## ZrRh₂Si [Pnma]
DFT-r2SCAN results
cell volume per atom: 15.4 Å³ per atom

## Mg3ZnSe4 [I-42m]
DFT-r2SCAN results
cell volume per atom: 25.4 Å³ per atom

## Sc₅GeS₅ [C2/m]
r2SCAN+rVV10 results
cell volume per atom: 19.6 Å³ per atom

## GaAuZr [P6̄m2]
DFT-r2SCAN results
cell volume per atom: 18.5 Å³ per atom

## TiP-type HfP
DFT-r2SCAN results
cell volume per atom: 18.0 Å³ per atom

## GaMg₂CuSe₄ [I4̄2m]
r2SCAN+rVV10 results
cell volume per atom: 23.7 Å³ per atom

## LiTlZnSe2 [P3m1]
DFT-r2SCAN results
cell volume per atom: 24.0 Å³ per atom

## RbScS2 [P63/mmc]
DFT-r2SCAN results
cell volume per atom: 24.3 Å³ per atom
observed: RbScS2 (R-3m): volume 23.98 Å³/atom (293 K, diffraction)

## MoPt [Pmma]
DFT-r2SCAN results
cell volume per atom: 15.1 Å³ per atom

## Ta₂RuO₇F [Cmmm]
DFT-r2SCAN results
cell volume per atom: 11.7 Å³ per atom

## In2AlAs3 [I-4m2]
r2SCAN+rVV10 results
cell volume per atom: 26.2 Å³ per atom

## BiSnLa [Cmcm]
r2SCAN+rVV10 results
cell volume per atom: 31.1 Å³ per atom

## plattnerite (PbO₂)
DFT-r2SCAN results
cell volume per atom: 14.2 Å³ per atom
observed: volume 13.88 Å³/atom (diffraction)

## Sc3MgCd4 [P4/mmm]
DFT-r2SCAN results
cell volume per atom: 21.5 Å³ per atom

## RuSmC₂ [Cmcm]
DFT-r2SCAN results
cell volume per atom: 13.4 Å³ per atom

## Th₃SmN₄ [Pm3̄m]
DFT-r2SCAN results
cell volume per atom: 17.0 Å³ per atom